[DD-RSH-CAM] monoclinic gallium sesquisulfide (Cc), +1.2% isotropic strain within the (001) plane: calculated Eg (direct) = 3.546 eV [measured: unstrained Ga2S3 (monoclinic, Cc): band gap 3.05 eV (single crystal, 300 K, thermoreflectance)]
[DFT (PBEsol)] orthorhombic ordered Ga0.5Al0.5P0.5Sb0.5 (I212121): bulk modulus B0 = 66 GPa
[PET-OMat-S (machine-learned potential)] tetragonal Ag1 Mn2 Ni3 (P4/mmm) (remark: without LO-TO splitting): highest optical phonon frequency at Γ = 251 cm⁻¹
[r2SCAN meta-GGA] trigonal ordered In0.5Ga0.5As0.75Sb0.25 (P3m1), -0.8% uniaxial strain parallel to [1-100]: unit-cell parameter a = 4.206 Å, c-axis lattice parameter = 14.06 Å, D_calc = 5.483 g cm⁻³, avg. NN distance rNN = 2.551 Å, shortest Sb nearest-neighbour distance = 2.731 Å, distance from Sb to its farthest first-shell neighbor = 2.819 Å
[mBEEF] 2H-carborundum, -3% uniaxial strain parallel to [0001]: calculated Eg (direct) = 4.387 eV [measured: unstrained SiC (3C, F-43m): smallest direct gap 6.0 eV (298 K)]
[PET-OMat-S+D3(BJ) (machine-learned potential)] hexagonal platinum(IV) oxide (P63mc), -2% isotropic strain within the (0001) plane: lattice thermal conductivity (κxx + κyy + κzz)/3 at room temperature = 329.1 W m-1 K-1, κph(300 K) perpendicular to the c axis = 492.5 W m-1 K-1, c-axis component of the lattice thermal conductivity tensor at room temperature = 2.335 W m-1 K-1, Tr(κL)/3 at room temperature with zero isotopic mass variance = 358.0 W m-1 K-1
[DFT (PBEsol)] Mg4RhNi (P4/mmm): mean atomic volume = 16.6 Å^3/atom
[HISS+SOC] orthorhombic nickel monotelluride (Cmcm), lattice parameters set to PtTe values: calculated VBM–CBM gap = 0.00 eV
[r2SCAN meta-GGA] TeSnO4 (P213) (remark: without LO-TO splitting): highest optical phonon frequency at Γ = 787 cm⁻¹
[DFT (PBEsol)] monoclinic lanthanum orthoniobate, +1.6% uniaxial strain parallel to [001]: total energy per atom referenced to zero strain = 1.409 meV atom⁻¹, axial stress under uniaxial loading (tensile positive) = 2.003 GPa
[HSE06 hybrid DFT] tetragonal Ag1 Au2 W1 (P4/mmm): calculated VBM–CBM gap = 0.00 eV
[SevenNet-0 (machine-learned potential)] Sr3OS2 (P-3m1): softest optical mode frequency at q = 0 (negative if unstable) = 74.33 cm⁻¹
[DFT (PBEsol)] Pt2Si (I4/mmm): N(E) within ~0.2 eV of EF = 0.249 states/eV per atom, mean Fermi speed = 10.48 10⁵ m/s
[MACE-MPA-0 (machine-learned potential)] monoclinic Ag1 Au1 O4 Sr2 (C2/m): G_Hill = 29.71 GPa, Young's modulus (Voigt–Reuss–Hill average) = 78.68 GPa, Hill-averaged Poisson ratio = 0.324, polycrystalline longitudinal elastic wave velocity vl = 4.054 km/s, polycrystalline shear wave velocity = 2.069 km/s, Debye temperature from elastic wave velocities = 272.4 K
[CHGNet 0.3.0 (machine-learned potential)] Pb2Sb2O4BrCl (Amm2) (remark: doubtful: it relaxed to a cell whose proportions differ from the given one's by over 8%): mean atomic volume = 21.2 Å^3/atom
[MS1] cubic Bi1 K2 O6 Ta1 (Fm-3m): me* = 0.24 m_0